First-principles data

| formula | space group | method | longitudinal sound velocity vl (polycrystalline) [km s⁻¹] | polycrystalline shear wave velocity [km s⁻¹] | ΘD (elastic) [K] | experiment |
|---|---|---|---|---|---|---|
| Cs₃RbPb₄Br₁₂ | Pm | DFT (PBEsol) | 2.186 | 1.175 | 118.1 | - |
| Y₆AlGaSe₄ | C2/m | DFT (PBEsol) | 4.918 | 2.830 | 325.1 | - |
| RhAu₃ | Pm3̄m | DFT (PBEsol) | 3.685 | 1.364 | 182.7 | - |
| Ca₂AuGa | Fm3̄m | PET-OMat-S (machine-learned potential) | 3.214 | 1.567 | 180.8 | - |
| Ti₄MoWC₄ | Pm | DFT (PBEsol) | 7.414 | 4.141 | 610.2 | - |
| ZrRhAs | F-43m | PET-OMat-S (machine-learned potential) | 5.260 | 2.659 | 332.9 | - |
| TiCuCoAl | F4̄3m | PET-OMat-S (machine-learned potential) | 5.969 | 2.883 | 410.7 | - |
| VMoSi | Ima2 | DFT (PBEsol) | 7.392 | 4.098 | 569.4 | - |
| ZrRhCo₄ | F4̄3m | MACE-MPA-0 (machine-learned potential) | 5.697 | 3.014 | 425.3 | - |
| Bi2Pd | Fm-3m | PET-OMAD-S (machine-learned potential) | 3.013 | 1.301 | 148.0 | Bi2Pd (I4/mmm): Debye temperature = 136 K (calorimetric, low-temperature specific heat) |
| Sr₃CaBi₆ | C2 | DFT (r2SCAN) | 2.867 | 1.514 | 154.2 | - |
| BaSr3H4N4 | Imm2 | DFT (PBEsol) | 3.911 | 1.771 | 238.8 | - |
| rock-salt RbCl | - | DFT (r2SCAN) | 3.177 | 1.734 | 174.1 | longitudinal speed of sound = 3.07 km/s (rock salt, 298 K, Hill average from single-crystal stiffnesses, ultrasonic pulse), transverse speed of sound = 1.662 km/s (rock salt, 300 K, Hill average from single-crystal stiffnesses, ultrasonic pulse), Debye temperature = 169 K (NaCl structure, 298 K, from elastic constants) |
| Mo₆PtGa | Pm3̄ | DFT (PBEsol) | 6.118 | 3.261 | 439.4 | - |
| Sc₆Al₂CO | Fm3̄m | SevenNet-0 (machine-learned potential) | 6.704 | 3.522 | 450.4 | - |
| TaRhCu4 | F-43m | PET-OMat-S (machine-learned potential) | 4.966 | 2.556 | 363.2 | - |
| Mg6Ga3SiGe2 | C2 | DFT (PBEsol) | 4.979 | 2.667 | 329.9 | - |
| MgScCuZn | F4̄3m | SevenNet-l3i5 (machine-learned potential) | 4.981 | 2.461 | 320.1 | - |
| Li₂PbGeSe₃S | Cm | DFT (PBEsol) | 3.325 | 1.846 | 216.7 | - |
| Rb2Li2Cd2SeS3 | C2 | DFT (PBEsol) | 3.328 | 1.842 | 211.3 | - |
| GaAl₃Sb₂As₂ | Pmm2 | vdW-DF2 | 4.624 | 2.765 | 297.7 | - |
| Ta₃Ge₅As | C2 | DFT (PBEsol) | 5.232 | 3.134 | 410.6 | - |
| MgHfCuZn | F4̄3m | SevenNet-l3i5 (machine-learned potential) | 4.343 | 2.174 | 284.2 | - |
| NaZnSb | F4̄3m | MACE-MPA-0 (machine-learned potential) | 2.972 | 1.160 | 133.0 | - |
| Y3AlC | Pm-3m | DFT (PBEsol) | 6.169 | 3.826 | 443.9 | - |
| Ca₄Cu₄SbAs₃ | I4mm | DFT (PBEsol) | 4.716 | 2.727 | 333.6 | - |
| Ca2HfZrO6 | C2/m | HISS+SOC | 6.538 | 3.546 | 508.3 | - |
| SrLuCo4Ge4 | Cmmm | hybrid DFT (HSE06) | 5.311 | 3.183 | 416.9 | - |
| Pt₃Pd | Pm3̄m | PET-OMat-S (machine-learned potential) | 3.888 | 1.500 | 203.1 | - |
| CsK₂In₂I₅ | C2/m | DFT (PBEsol) | 2.280 | 1.182 | 111.6 | - |
| half-Heusler HfIrBi | F-43m | PET-OMAD-S (machine-learned potential) | 3.514 | 1.676 | 201.3 | - |
| MgZnSe₂ | P3m1 | DFT (PBEsol) | 4.353 | 2.114 | 244.6 | - |